## cubic calcium pyroniobate (Fd-3m)
r2SCAN meta-GGA results
volume: 12.9 Å³ per atom
expt.: volume 12.56 Å³/atom (diffraction)

## PtGe deposited on InAlAs2(110)
r2SCAN meta-GGA results
specific interface energy γi: 0.793 J m-2

## hexagonal Sr(10-10) grown on fcc Cu(110), lattice match 3
r2SCAN+rVV10 results
ideal work of separation (W_sep): 2.12 J m-2
shortest interatomic distance across the interface: 2.84 Å
contact potential difference: -1.89 eV

## Pm-3m KHgF3(110) on F-43m InAs(110), fit 2
r2SCAN+rVV10 with HSE06 band edges results
valence band offset Ev(KHgF3) − Ev(InAs): -2.26 eV
conduction band offset Ec(KHgF3) − Ec(InAs): -0.381 eV

## C49 ZrSi2(010) contact on cubic BaF2(111)
r2SCAN+rVV10 with HSE06 band edges results
remark: this method failed a lab check: a barrier's change between two metals on one substrate
Schottky barrier Φn: 1.90 eV
Schottky barrier Φp: 6.93 eV

## tetragonal dizirconium silicide (I4/mcm), partner: GaN(10-10), face: (1 0 0)
r2SCAN meta-GGA results
work of adhesion to the (10−10) face of GaN calculated with the r²SCAN meta-GGA: 2.28 J m-2

## cubic HfPdSn(110) with a tetragonal CdZnTe2(100) [zincblende (110)] overlayer
r2SCAN+rVV10 with HSE06 band edges results
valence band offset Ev(CdZnTe2) − Ev(HfPdSn): -1.02 eV
conduction band offset Ec(CdZnTe2) − Ec(HfPdSn): -0.0695 eV

## hexagonal AuSn(0001) grown on cubic SrTiO3(110)
r2SCAN+rVV10 results
remark: this method failed a lab check: work of separation
ideal work of separation (W_sep): 0.825 J m-2

## marcasite-type CuSe2(001) contact on orthorhombic MgTe2O5(010), lattice match 3
r2SCAN+rVV10 with HSE06 band edges results
remark: this method failed a lab check: a barrier's change between two metals on one substrate
Schottky barrier Φn: 2.08 eV
Schottky barrier Φp: 1.19 eV

## C2/c PrNbO4(110) on C2/c BiVO4(11-1)
r2SCAN+rVV10 with HSE06 band edges results
remark: 4f levels left out
valence band offset Ev(PrNbO4) − Ev(BiVO4): -0.882 eV
conduction band offset Ec(PrNbO4) − Ec(BiVO4): 1.22 eV

## a-Al2O3/Ca3Hf interface
r2SCAN with HSE06 band edges results
remark: a learned potential made the glass; doubtful
Schottky barrier Φp: 5.09 eV

## hexagonal YGa2(10-11) grown on γ-AgI(110)
r2SCAN+rVV10 results
remark: this method failed a lab check: work of separation
ideal work of separation (W_sep): 0.848 J m-2

## cubic CaTe(100) with a monoclinic Al2O3(100) overlayer
r2SCAN+rVV10 with HSE06 band edges results
valence band offset Ev(Al2O3) − Ev(CaTe): -3.59 eV
conduction band offset Ec(Al2O3) − Ec(CaTe): 1.03 eV

## fcc Pd(100) grown on orthorhombic MgTe2O5(110), lattice match 2
r2SCAN+rVV10 results
remark: this method failed a lab check: work of separation
ideal work of separation (W_sep): 0.936 J m-2

## Y2N (R-3m), (10-17) surface
r2SCAN meta-GGA results
WF: 3.00 eV

## bcc Na(100) grown on tetragonal GeO2(100), lattice match 2
r2SCAN+rVV10 results
shortest interatomic distance across the interface: 2.31 Å
interface dipole potential: -2.68 eV